Sr3Pd2As3 [Cmcm] by rev-vdW-DF2 (remark: doubtful: it includes the strain energy of another functional's geometry) => energy of formation -1.0 eV/atom
MgY$_2$Sn$_9$ [P4/mmm], neutral O at an interstitial site (O$_{i}$), supercell of 24 atoms by r²SCAN => density of states within about 0.4 eV of the Fermi level 0.424 states/eV per atom
SnGe$_{13}$ [R3m], neutral Ge vacancy (VGe) (site 13 of 13), Sn-rich limit, 42-atom supercell by DFT-LDA (remark: doubtful: it includes the strain energy of another functional's geometry) => defect formation energy 1.2 eV
ordered Sc$_3$In$_{0.25}$Al$_{0.75}$ [P4/mmm], Tl atom occupying an Al lattice site (TlAl) (site 2 of 2), 1 out of 6 by GGA-PBEsol => density of states within about 0.4 eV of the Fermi level 1.334 states/eV per atom
KNaPdSe$_2$ [Cmc2$_1$] by PBEsol+DMFT => largest lasting moment of a d shell in the paramagnet 0.000 μB, largest instantaneous moment of a d shell 0.773 μB
ZrNi$_2$Al$_5$ [I4/mmm] by PBEsol+DMFT => computed band gap 0.0 eV
bcc Hf by GGA-PBEsol => volume 21 Å³/atom; vs measured: Hf (P63/mmc): volume 22.35 Å³/atom (diffraction)
CaPd$_4$Ga$_2$Al(10$\bar{1}$0) surface [R$\bar{3}$m], 5.0 Å thick film by AM05 => work function 3.6 eV
Ba$_3$LaAg$_4$ [P4/mmm], neutral Ba-on-La antisite (BaLa), supercell of 32 atoms by HSEsol => density of states within about 0.4 eV of the Fermi level 0.733 states/eV per atom
ordered V$_3$Sn$_{0.5}$Ge$_{0.5}$ [Pm$\bar{3}$] by r²SCAN => lattice constant a 4.838 Å
Hf$_4$AuC$_2$S [P$\bar{6}$m2], B atom occupying a C lattice site (BC), 1 out of 8 by rev-vdW-DF2 => density of states within about 0.4 eV of the Fermi level 0.433 states/eV per atom
La$_3$Zn$_2$Ga(100) surface [Cmmm], 10.5 Å thick film by HSE (remark: doubtful: it includes the strain energy of another functional's geometry) => surface energy 0.8 J/m2
Ga$_3$Al$_2$N$_3$P$_2$(11$\bar{2}$0) surface [R3m], 5.1 Å thick film by r²SCAN => electron affinity 4.1 eV
ScRu$_2$RhGa$_4$ [R$\bar{3}$m], Si atom occupying a Ga lattice site (SiGa) (next to 6 Ga, 3 Rh, 4 Ru and 1 Sc), 1 out of 16 by HSE12s => density of states within about 0.4 eV of the Fermi level 0.243 states/eV per atom
TiPt$_4$Se$_{10}$ [P$\bar{3}$m1], neutral Se-on-Pt antisite (SePt) (site 2 of 2), supercell of 45 atoms by r²SCAN+D3(BJ) => mean outward shift of the defect site's first shell of neighbours 0.131 Å, largest shift of a host atom 0.150 Å
CaMnF$_6$ [C2/m] by GGA-PBEsol => volume 15 Å³/atom